Computed values

- Ca3GeO5 (I4/mcm, No. 140): SevenNet-0 (machine-learned potential) energy of formation -2.58 eV/atom
- FePd2Cu (I4/mmm), spins up-up-down-down: r2SCAN meta-GGA calculated band gap 0.00 eV
- LiTaPtZn (F-43m): N12 elastic constant C44 133.9 GPa, Poisson's ratio (Hill average) 0.287, longitudinal speed of sound in a polycrystal 4.624 km/s, transverse speed of sound in a polycrystal 2.527 km/s, elastic Debye temperature 346.2 K
- TeAsCl (C2/m): MGGAC hole mass (harmonic mean over directions) 0.580 m_e
- BrLuO (Pmmn, No. 59): HLE17 calculated band gap 6.04 eV
- Nb2Rh2AlSb (I-42d): HSE06 hybrid DFT calculated band gap 0.76 eV
- CaLa2O6Rh (R-3, No. 148): vdW-DF-cx density of states within about 0.2 eV of the Fermi level 0.548 states/eV per atom, spin polarisation near the Fermi level -79.54 %, largest spin moment on one atom 0.565 μB
- Mg2Hf2SnO8 (C2/m): r2SCAN meta-GGA energy of formation -3.04 eV/atom
- Ba4CuO5 (I4/m, No. 87): r2SCAN meta-GGA net moment 0.10 μB/atom
- CSi7 (Pm, No. 6), +1% (100) biaxial strain: MS-B86bl density of states within about 0.2 eV of the Fermi level 0.045 states/eV per atom
- Bi2AsSeCl (I-4m2), at 2 GPa: r2SCAN meta-GGA calculated band gap 0.00 eV
- C10H10O2S2 (C2/c): HSE06+D3 shortest distance from O to its first shell of neighbours 1.353 Å, longest distance from O to its first shell of neighbours 1.420 Å
- CoGeMo (Pnma, No. 62), at p = 4 GPa: DFT (PBEsol) density of states within about 0.4 eV of the Fermi level 0.914 states/eV per atom
- C14H16Cu2N8S4 (P-1, No. 2), at p = 1 GPa: HSE06+D3(BJ) volume 10.2 Å³/atom; vs measured: C14H16Cu2N8S4 (P-1) at ambient pressure: volume 11.05 Å³/atom (100 K, diffraction)
- C10H11NTe (P-1, No. 2), at p = 4 GPa: HSE06+D3(BJ) (remark: doubtful) hole mass (harmonic mean over directions) 1.458 m_e
- P4SY5 (Immm, No. 71): PET-OMat-S (machine-learned potential) volume 22.5 Å³/atom
- FO2Pt (C2221, No. 20): optB86b-vdW density of states within about 0.2 eV of the Fermi level 0.736 states/eV per atom
- Fe2I5Br (Cm): HSE06 hybrid DFT calculated band gap 1.38 eV
- Cl4InNa2Tl (Imma, No. 74): HSE06 hybrid DFT calculated band gap 3.25 eV
- C6H8N10O10 (P-1), at 3 GPa: HSE06+D3 calculated band gap 3.37 eV
- RhTa (Pnma, No. 62): DFT (PBEsol) density of states within about 0.4 eV of the Fermi level 0.759 states/eV per atom, energy relative to the Pmma structure 50.17 meV/atom
- MoNi4 (R-3m): r2SCAN meta-GGA density of states within about 0.2 eV of the Fermi level 1.257 states/eV per atom, spin polarisation near the Fermi level -56.72 %, shear modulus (Hill average) 72.52 GPa, Young's modulus (Hill average) 195.5 GPa, elastic constant C11 324.0 GPa, elastic constant C12 198.1 GPa; vs measured: Ni0.8Mo0.2 (alloy, Fm-3m): Young's modulus 189 GPa (film, electrodeposited, 29 wt% Mo, about 6 nm grains, nanoindentation)
- Cu3NiPt4 (P4/mmm, No. 123): PET-OMat-S (machine-learned potential) volume 13.7 Å³/atom
- AsIn6N4P (P3m1, No. 156): r2SCAN meta-GGA energy of formation -0.04 eV/atom
- La4Al3Cd (C2/m): OFR2 density of states within about 0.2 eV of the Fermi level 0.614 states/eV per atom
- HfV8Mo2W (P3m1), at 5 GPa: MACE-MPA-0 (machine-learned potential) volume 14.3 Å³/atom
- LaO2 (Fm-3m): DFT (PBEsol) (remark: doubtful: the cell is unstable against strain in DFT) shear modulus (Hill average) 23.46 GPa, Young's modulus (Hill average) 66.27 GPa, elastic constant C11 133.5 GPa, elastic constant C12 121.8 GPa, elastic constant C44 53.42 GPa, Poisson's ratio (Hill average) 0.412
- Ba2Pt6Si (C2/m, No. 12): HSE06 hybrid DFT density of states within about 0.2 eV of the Fermi level 0.200 states/eV per atom
- LiTe2Yb (R-3m, No. 166): BEEF-vdW (remark: 4f levels left out) calculated smallest direct gap 2.367 eV
- PdAu (R-3m): DFT (PBEsol) density of states within about 0.2 eV of the Fermi level 0.705 states/eV per atom, mean Fermi velocity 4.888 10⁵ m/s
- AlGaNSb (Pmc21, No. 26): PET-OMat-S (machine-learned potential) energy of formation -0.24 eV/atom
- F6HPd (C2/m, No. 12), -1.5% (001) biaxial strain: SG4 (remark: doubtful: the average over energy may be far from the value at the Fermi level itself, and can even change the other way) density of states within about 0.2 eV of the Fermi level 0.738 states/eV per atom